Computed values

Within LAK, tetragonal Cu2MoSe4 (space group P-42m) is found to have a theoretical band gap E_g of 0.93 eV.
CaTl2I4 (space group C2/m) was studied in TM, where its theoretical band gap E_g equals 2.43 eV.
tetragonal Mg4Pd5Cu (space group P4/mmm) was studied in GGA-PBEsol, where its theoretical band gap E_g equals 0.00 eV.
orthorhombic Rb2CuAuO4 (space group Amm2) was studied in GW (G0W0 from r2SCAN), where its theoretical band gap E_g equals 3.05 eV.
Within HSE, the (10-10) surface of MnNi3Zn2 (space group P-3m1) (3.5 Å film) is found to have a theoretical band gap E_g of 0.00 eV.
Within HSE, rhombohedral BaPdGe2 (space group R-3m) is found to have a theoretical band gap E_g of 0.00 eV.
monoclinic MnNi4Si4Ge2 (space group C2) was studied in PBEsol+DMFT, where its theoretical band gap E_g equals 0.00 eV.
Within r²SCAN, tetragonal Mg2Pd4Pt2B (space group I4/mmm) is found to have a theoretical band gap E_g of 0.00 eV.
Within MS2, the (010) surface plane of orthorhombic CsAuS (space group Cmcm) (film thickness 8.4 Å) is found to have a theoretical band gap E_g of 2.02 eV.
Within HSE, D022 MoNi3 is found to have a theoretical band gap E_g of 0.00 eV.
Within r²SCAN, the (101) surface plane of tetragonal Ti4WGe3 (space group I4/mcm) (film thickness 4.5 Å) is found to have a theoretical band gap E_g of 0.00 eV.
The (11-20) surface plane of trigonal ordered Ga0.75Al0.25P0.25Sb0.75 (space group P3m1) (film thickness 8.4 Å) was studied in HSE, where its theoretical band gap E_g equals 1.51 eV.
hexagonal ScRuIn (space group P-62m) was studied in GGA-PBEsol, where its theoretical band gap E_g equals 0.00 eV.
Within HSE, monoclinic ordered LaTa0.5Nb0.5O4 (space group Cm) is found to have a theoretical band gap E_g of 4.59 eV.
The (010) surface plane of monoclinic InGa2BAs4 (space group Cm) (film thickness 9.8 Å) was studied in r²SCAN, where its theoretical band gap E_g equals 0.88 eV.
Experiment gives Sr2TiO4 (I4/mmm) a band gap of 3.46 eV (K2MgF4-type layered perovskite, powder, diffuse reflectance spectroscopy). Ruddlesden-Popper Sr2TiO4 (space group I4/mmm) was studied in HSE, where its theoretical band gap E_g equals 3.50 eV.
CdVO3 (space group Pnma) was studied in HSE, where its theoretical band gap E_g equals 2.88 eV.
A (001) slab of HfCoAl2 (about 13 Å thick, orientation given in the ordered crystal's axes, with tin in place of the outermost aluminum) was studied in HSE, where its theoretical band gap E_g equals 0.00 eV.
Within HSE12s, the (100) surface of SrAuIn (space group Pnma) (15.3 Å film) is found to have a theoretical band gap E_g of 0.00 eV.
Within HSE, the (110) surface plane of monoclinic Ba2Ta2O7 (space group C2/m) (film thickness 18.6 Å) is found to have a theoretical band gap E_g of 5.41 eV.
The (10-10) surface of Hf2VC3 (space group P-3m1) (8.2 Å film) was studied in LDA, where its theoretical band gap E_g equals 0.00 eV.
The (110) surface plane of orthorhombic YSc2Cu (space group Cmcm) (film thickness 12.7 Å) was studied in r2SCAN+rVV10, where its theoretical band gap E_g equals 0.00 eV.
Within GGA-PBEsol, the (11-20) surface plane of trigonal Ti6Ta2Mo (space group P-3) (film thickness 15.7 Å) is found to have a theoretical band gap E_g of 0.00 eV.
Experimentally, bulk Sb2Te3 (rhombohedral, R-3m) has a band gap of 0.3 eV. Within LDA, a sheet of Sb2Te3 (space group P-3m1) (2 layers) is found to have a theoretical band gap E_g of 0.45 eV.
The (0001) surface plane of rhombohedral TaW2Mo2 (space group R-3m) (film thickness 13.7 Å) was studied in r2SCAN+SOC, where its theoretical band gap E_g equals 0.00 eV.
The (10-10) surface plane of hexagonal Ti3Nb3Ge2Si (space group P-62m) (film thickness 11.8 Å) was studied in HSE, where its theoretical band gap E_g equals 0.00 eV.
The (010) surface plane of orthorhombic Al2GaPAs2 (space group Imm2) (film thickness 5.9 Å) was studied in r²SCAN, where its theoretical band gap E_g equals 0.78 eV.
Hf4SnS10 (space group C2/m) was studied in HSE06+D3, where its theoretical band gap E_g equals 1.79 eV.
The (100) surface plane of tetragonal ZrCo2As2 (space group P4/nmm) (film thickness 7.9 Å) was studied in PBEsol+DMFT, where its theoretical band gap E_g equals 0.00 eV.
Within HSE, monoclinic AgMnBr3 (space group C2/m) is found to have a theoretical band gap E_g of 3.28 eV.
Within HISS+SOC, a two-dimensional structure of orthorhombic ZrGeSeTe3 (space group Cmc21) (2-layer) is found to have a theoretical band gap E_g of 1.39 eV.
Within HISS, the (11-20) surface plane of trigonal BaAlSnH (space group P3m1) (film thickness 6.9 Å) is found to have a theoretical band gap E_g of 0.46 eV.